{"formula": "rhombohedral Sc2In6SnC", "sg": "R-3m, no. 166", "xc": "DFT (r2SCAN)", "ΔE_f [eV per atom]": -0.2}
{"formula": "monoclinic CsSbO2", "sg": "C2/c, no. 15", "xc": "hybrid DFT (HSE06)", "average volume per atom [Å^3/atom]": 25}
{"formula": "monoclinic mercury selenogallate (HgGa2Se4)", "sg": "C2/m, no. 12", "xc": "DFT (r2SCAN)", "m_e* [mₑ]": 0.15}
{"formula": "orthorhombic Mg2SnSe4", "sg": "Pnma, no. 62", "xc": "r2SCAN+rVV10", "net spin moment [μ_B/atom]": 0.0}
{"formula": "trigonal CoNiSnSb", "sg": "P3m1, no. 156", "xc": "phonons alone in r2SCAN, at 300 K", "electron mean free path λ at 300 K (r2SCAN) [nm]": 10.5}
{"formula": "tetragonal Th2Ag", "sg": "I4/mcm, no. 140", "xc": "linear response in PBEsol", "electron-phonon mass enhancement parameter λ": 0.78}
{"formula": "rock-salt caesium chloride", "experiment": "volume 43.24 Å³/atom (diffraction)", "xc": "r2SCAN+rVV10", "average volume per atom [Å^3/atom]": 41}
{"formula": "orthorhombic RbBOF2", "sg": "Cmc2_1, no. 36", "xc": "hybrid DFT (HSE06)", "calculated E_g (direct) [eV]": 7.38}
{"formula": "orthorhombic Ge4Ir6As4S9", "sg": "Cmc2_1, no. 36", "xc": "DFT (r2SCAN)", "calculated band gap [eV]": 1.4}
{"formula": "monoclinic PbGeP2Se6", "sg": "P2_1, no. 4", "xc": "DFT (r2SCAN)", "ΔE_f [eV per atom]": -0.3}
{"formula": "tetragonal TiCuGeAs", "sg": "P4/nmm, no. 129", "xc": "DFT (r2SCAN)", "net spin moment [μ_B/atom]": 0.0}
{"formula": "orthorhombic LaBi2Te", "sg": "Cmcm, no. 63", "xc": "rev-vdW-DF2", "ΔE_f [eV per atom]": -0.8}
{"formula": "CdZrN2", "sg": "R-3m", "xc": "DFT (r2SCAN)", "average volume per atom [Å^3/atom]": 13}
{"formula": "Na7Pd4As", "sg": "P3m1", "case": "no spin", "xc": "DFT (r2SCAN)", "average volume per atom [Å^3/atom]": 25}
{"formula": "wurtzite ZnO", "sg": "P63mc", "experiment": "hole mass 0.59 m_e (wurtzite)", "xc": "a calculation of effective masses (r2SCAN on HSE06's structure, without spin-orbit coupling)", "minimum eigenvalue of the hole effective-mass tensor [mₑ]": 1.65, "largest principal effective mass of holes [mₑ]": 2.69, "energy separation to the next band at the valence band maximum [eV]": 0.00, "minimum interband spacing to the next-higher band over near-edge electron states [eV]": 4.47, "minimum splitting between the top two valence bands near the VBM [eV]": 0.00}
{"formula": "rock-salt lithium hydride", "xc": "time-dependent r2SCAN", "main EELS peak energy (TDDFT) [eV]": 15.8}
{"formula": "Sc2CuAl", "sg": "Fm-3m", "xc": "DFT (r2SCAN)", "ΔE_f [eV per atom]": -0.3}
{"formula": "TaSeS", "sg": "P3m1", "xc": "r2SCAN+rVV10, from the optical spectrum", "ω_p,intra [eV]": 4.52}
{"formula": "hexagonal palladium monohydride (PdH)", "sg": "P6_3mc, no. 186", "experiment": "PdH (Fm-3m): volume 8.52 Å³/atom (diffraction)", "xc": "DFT (r2SCAN)", "average volume per atom [Å^3/atom]": 9}
{"formula": "In2BN", "sg": "Pma2", "xc": "r2SCAN+rVV10", "current spin polarization P (majority minus minority) [%]": 0.0, "root mean square Fermi velocity [10⁵ m/s]": 11.07, "smallest unscreened plasma frequency for any polarisation direction [eV]": 0.82, "ρ × λ [10⁻¹⁶ Ω m²]": 15.5, "ρλ figure of merit along the optimum axis [10⁻¹⁶ Ω m²]": 9.8, "worst-axis ρλ product [10⁻¹⁶ Ω m²]": 429.0}
{"formula": "YBr3", "sg": "R-3", "xc": "r2SCAN+rVV10", "calculated band gap volume deformation potential [eV]": 3.69, "band gap pressure coefficient [meV per GPa]": -300.1, "calculated hydrostatic deformation potential of the lowest direct gap (dE_g^dir/dlnV) [eV]": 2.35}
{"formula": "monoclinic K3MoO3(PO4)", "sg": "C2/m, no. 12", "xc": "DFT (r2SCAN)", "ω_max(Γ) without LO-TO splitting [cm-1]": 1142, "dS/dΩ of the strongest Raman line within 120–400 cm⁻¹ [10⁻⁹ per cm and steradian]": 23.6, "total Raman dS/dΩ (non-LO modes, 120–400 cm⁻¹) [10⁻⁹ per cm and steradian]": 138.2, "area of the dominant Raman band in the 120–400 cm⁻¹ window normalised to the whole-spectrum area [%]": 6}
{"formula": "tetragonal BaTaN2", "sg": "P4/nmm, no. 129", "xc": "DFT (r2SCAN)", "ΔE_f [eV per atom]": -1.2}
{"formula": "NaBa2O", "sg": "Cmme", "xc": "PBEsol with the coupling to phonons", "linear specific heat coefficient [mJ/(mol K²)]": 5.32}
{"formula": "hexagonal Li2PtNbO2", "sg": "P-6m2, no. 187", "xc": "DFT (PBEsol)", "net spin moment [μ_B/atom]": 0.0}
{"formula": "monoclinic Li2CuCoO4", "sg": "P2/m, no. 10", "case": "no spin", "xc": "r2SCAN+U", "average volume per atom [Å^3/atom]": 8}
{"formula": "rhombohedral Sr2ScAsO6", "sg": "R-3, no. 148", "xc": "DFT (PBEsol)", "theoretical density [g cm⁻³]": 5.50}
{"formula": "delafossite AgScO2", "sg": "R-3m, no. 166", "xc": "DFT (r2SCAN)", "remark": "without LO-TO splitting", "highest phonon wavenumber at q = 0 (without LO–TO splitting) [cm-1]": 640}
{"formula": "hexagonal ordered CuSe0.5S0.5", "sg": "P-6m2, no. 187", "xc": "DFT (r2SCAN)", "minimum principal-axis plasma energy ħω_p,min [eV]": 1.34, "solar absorptance of a flat surface [%]": 61, "localized surface plasmon resonance quality factor −ε_1/ε_2 at 633 nm": 0.00, "power reflection coefficient at 633 nm [%]": 22, "T_vis (daylight, 10 nm thick film) [%]": 51}
{"formula": "tetragonal ScTiIr5P2", "sg": "P4/mmm, no. 123", "xc": "DFT (r2SCAN)", "solar absorptance of a flat surface [%]": 44, "localized surface plasmon resonance quality factor −ε_1/ε_2 at 450 nm": 0.00, "power reflection coefficient at 450 nm [%]": 60, "polarised reflectance contrast ΔR at 450 nm [points]": 1}
{"formula": "orthorhombic Tl3AgO2", "sg": "Ibam, no. 72", "xc": "DFT (r2SCAN)", "net spin moment [μ_B/atom]": 0.0}
{"formula": "hexagonal LiSrPb", "sg": "P-6m2, no. 187", "xc": "DFT (r2SCAN)", "ΔE_f [eV per atom]": -0.6}